η-AuSn<sub>4</sub> (001) (Ccce), 6.7 Å film; DFT-PBE; mean nearest-neighbour (NN) spacing: 2.736 Å; film thickness (nucleus to nucleus): 4.899 Å; shortest interatomic contact: 2.722 Å
tetragonal MoCrAl (I4mm); SevenNet-l3i5 (machine-learned potential); c<sub>44</sub>: 74.95 GPa; Hill-averaged Poisson ratio: 0.347; longitudinal sound velocity v<sub>l</sub> (polycrystalline): 5.979 km s⁻¹; transverse sound velocity v<sub>t</sub> of the polycrystalline aggregate: 2.890 km s⁻¹; Debye temperature from elastic wave velocities: 401.7 K
orthorhombic BaH<sub>2</sub> (010) (Pnma), 6.2 Å film; DFT (r2SCAN); valence band maximum below the vacuum level: 3.9 eV
tetragonal SrFe<sub>2</sub>As<sub>2</sub> (I4/mmm); DFT-PBE (remark: doubtful); atomic volume: 18 Å^3/atom; vs experimental value: volume 19.04 Å³/atom (diffraction)
rhombohedral ScAlGa<sub>2</sub>O<sub>6</sub> (R3); DFT-PBEsol; harmonic average of the effective mass of holes over crystal directions: 2.071 m0; frequency of the highest optical mode at Γ in the computed cell: 674.1 cm-1; alloy formation enthalpy from the R3c parent compounds AlGaO<sub>3</sub> and ScGaO<sub>3</sub>: 14.12 meV/atom
monoclinic KTiZrSnO<sub>6</sub> (Cm); DFT-PBEsol; density ρ: 3.292 g/cm3; mean nearest-neighbour (NN) spacing: 1.994 Å; a-axis length: 9.298 Å; b lattice parameter: 5.762 Å; lattice parameter c: 7.416 Å; conventional unit cell angle β: 93.97 deg
TaWS3Se (P3m1), Sb substituting for S (site 3 of 6), 5.56% Sb; r2SCAN+D3(BJ); near-Fermi-level density of states (DOS, window half-width ≈ 0.4 eV): 0.336 states/eV per atom
CdSnP<sub>2</sub> chalcopyrite; DFT-PBE; bulk modulus B<sub>0</sub>: 57 GPa
monoclinic InGa<sub>2</sub>Al<sub>3</sub>N<sub>6</sub> (Cm), neutral missing Al atom (V<sub>Al</sub>) (site 1 of 3), 36-atom cell, from the pure elements; PET-OMat-S+D3(BJ) (machine-learned potential); formation enthalpy: 9.6 eV
trigonal MnCoS<sub>2</sub> (10-10) (P-3m1), 11.3 Å film; DFT-PBEsol; mean nearest-neighbour (NN) spacing: 2.239 Å; film thickness (nucleus to nucleus): 10.26 Å; shortest interatomic contact: 2.179 Å
trigonal HgZnSSe (11-20) (P3m1), 8.0 Å film; PW91; E<sub>vac</sub> − E<sub>CBM</sub>: 4.4 eV
TiNbCN (P-6m2), neutral N vacancy (next to 1 Nb and 4 Ti), 36-atom cell; DFT (r2SCAN); near-Fermi-level density of states (DOS, window half-width ≈ 0.4 eV): 0.454 states/eV per atom